Task: estimate the HSE result for Ca3Al2As4 (C2/c).
Answer: volume 24.3 Å3/atom

Task: estimate the r²SCAN+rVV10 result for K₅Na₂Sr₂Te₃ (P-3m1).
Answer: volume 51.1 Å3/atom

Task: estimate the r²SCAN+D4 result for Zr4CN2Cl2 (P-3m1).
Answer: volume 15.4 Å3/atom

Q: What does r²SCAN give for Re₃CN (R-3m)?
A: The volume is 11.1 Å3/atom.

Q: What does r²SCAN give for Ba₃Al₂ThO₈ (P2₁/c)?
A: The volume is 16.7 Å3/atom.

Task: estimate the r²SCAN result for ZrSn₂O₆ (C2/m).
Answer: volume 13.1 Å3/atom

Task: estimate the r²SCAN result for LiPd₄O₅ (P4₂/mmc).
Answer: volume 12.0 Å3/atom

Q: What does r²SCAN+rVV10 give for CaPo (Fm-3m)?
A: The volume is 34.4 Å3/atom.

Q: What does r²SCAN give for beta-Si₃N₄?
A: The volume is 10.4 Å3/atom.
When it is measured, the volume is 10.40 Å³/atom (295 K, diffraction).

Task: estimate the r²SCAN result for LiNi₁₂O₁₃ (R-3m).
Answer: volume 8.9 Å3/atom

Q: What does r²SCAN give for Li₂BeSi₅ (P2₁2₁2₁)?
A: The volume is 16.5 Å3/atom.

Task: estimate the r²SCAN result for CuBSe2 (Pna21).
Answer: volume 16.9 Å3/atom